First-principles data

| compound | space group | case | functional | atomic volume [Å^3/atom] | experiment |
|---|---|---|---|---|---|
| Fe3CoPdNi | Cm, #8 | -1.2% [001] uniaxial strain | EAM (force field) | 12 | - |
| Hf8CN3 | C222, #21 | P = 4 GPa | PET-MAD-S 1.6 (machine-learned potential) | 15 | - |
| SnGeO4 | P-3m1 | - | r²SCAN+rVV10 | 12 | - |
| CdCl2-type NiCl2 | R-3m, #166 | -3% (0001) biaxial strain | DFT (LDA) | 17 | unstrained NiCl2 (R-3m): volume 20.31 Å³/atom (diffraction) |
| Si4GeSn3 | P2 | +2% uniaxial strain along [010] | PET-MAD-S 1.6 (machine-learned potential) | 26 | - |
| CoNi2Al3 | P4/mmm, #123 | -1% (001) biaxial strain | DFT-PBEsol | 12 | - |
| Ga4P3Sb | Amm2, #38 | - | GFN1-xTB (tight binding) | 24 | - |
| GeSi3O8 | C2/m, #12 | -0.5% (100) biaxial strain | rigid-ion Morse (force field) | 9 | - |
| B4N3P | Pmm2 | - | DFT (LDA) | 10 | - |
| HfTiO4 | Pmmm, #47 | -1.5% [010] uniaxial strain | rSCAN | 11 | - |
| C14 TaCr2 | - | +2.4% (11-20) biaxial strain | PET-OMAD-S (machine-learned potential) | 14 | unstrained TaCr2 (P63/mmc): volume 14.11 Å³/atom (diffraction) |
| rutile GeO2 | P4_2/mnm, #136 | - | rigid-ion Morse (force field) | 9 | volume 9.26 Å³/atom (diffraction) |
| ScCuFe2S4 | P4/mmm | - | SevenNet-0 (machine-learned potential) | 16 | - |
| HgSiSb2 | R3m | at 1.5 GPa | DFT-PBE | 31 | - |
| Heusler MnNi2Sb | Fm-3m, #225 | - | DFT-PBE | 14 | volume 13.50 Å³/atom (diffraction) |
| NiCu2 | Fm-3m | - | DFT-PBEsol | 13 | - |
| Ca3ZnO4 | P-6m2, #187 | - | DFT (LDA) | 14 | - |
| L12 NbRu3 | Pm-3m, #221 | - | r²SCAN+rVV10 | 15 | - |
| BiSb3Te6 | R3m, #160 | - | DFT (LDA) | 32 | - |
| MnNiAs | P-62m, #189 | P = 6 GPa | DFT-PBEsol | 12 | - |
| rock salt InN | Fm-3m, #225 | - | GFN1-xTB (tight binding) | 14 | InN (P63mc): volume 15.39 Å³/atom (diffraction) |
| In6TeSe2S3 | Cm, #8 | - | PET-MAD-S 1.6+D3(BJ) (machine-learned potential) | 29 | - |
| IrCo | R-3m, #166 | - | DFT-PBEsol | 12 | - |
| Ga3PAs2 | Imm2, #44 | - | SevenNet-l3i5 (machine-learned potential) | 23 | - |